CeN (Fm-3m): theory against experiment

Bulk modulus
- calculated, the RPA on the bulk modulus (on r2SCAN's orbitals): 173 GPa
- calculated, PBE: 142 GPa
- calculated, LDA: 178 GPa
- calculated, r2SCAN: 123 GPa
- experiment: 156 GPa (with its pressure derivative fixed at 4, at room temperature, by x-ray diffraction under pressure, on a powder)
- experiment: 153 GPa (X-ray diffraction under pressure)
- experiment: 135.2 GPa (powder, angle-dispersive synchrotron XRD in diamond anvil cell)

Lattice constant a
- calculated, revPBE: 5.081 Å
- calculated, HSE06: 5.183 Å
- calculated, PBE: 5.053 Å
- calculated, PBE0: 5.19 Å
- calculated, PBEsol: 4.989 Å
- calculated, r2SCAN: 5.037 Å
- calculated, vdW-DF-cx: 5.004 Å
- calculated, rVV10: 5.11 Å
- calculated, HSEsol: 5.13 Å
- calculated, LAK: 5.184 Å
- calculated, r2SCAN+rVV10: 5.058 Å
- calculated, B3LYP: 5.247 Å
- calculated, MS2: 5.041 Å
- calculated, LDA: 4.96 Å
- experiment: 5.01 Å (NaCl type, structure type probable)
- experiment: 5.044 Å (B1)
- experiment: 5.022 Å (powder)
- experiment: 5.02 Å (NaCl type)

Formation energy
- calculated, LDA: -1.694 eV/atom
- calculated, PBEsol: -1.554 eV/atom
- calculated, rVV10: -1.596 eV/atom
- calculated, PBE0: -1.541 eV/atom
- calculated, PBE+D3: -1.541 eV/atom
- calculated, SCAN: -1.71 eV/atom
- calculated, HSE06: -1.51 eV/atom
- calculated, BEEF-vdW, with its ensemble's spread: -1.439 eV/atom
- calculated, PBE: -1.463 eV/atom
- calculated, r2SCAN0: -1.721 eV/atom
- calculated, vdW-DF-cx: -1.616 eV/atom
- calculated, r2SCAN: -1.7 eV/atom
- calculated, r2SCANh: -1.728 eV/atom
- calculated, HSEsol: -1.607 eV/atom
- experiment: -326.4 kJ/mol, or -1.6912 eV/atom (formation enthalpy, 298 K)
- experiment: -326.4 kJ/mol, or -1.691 eV/atom (formation enthalpy, cubic, 298 K)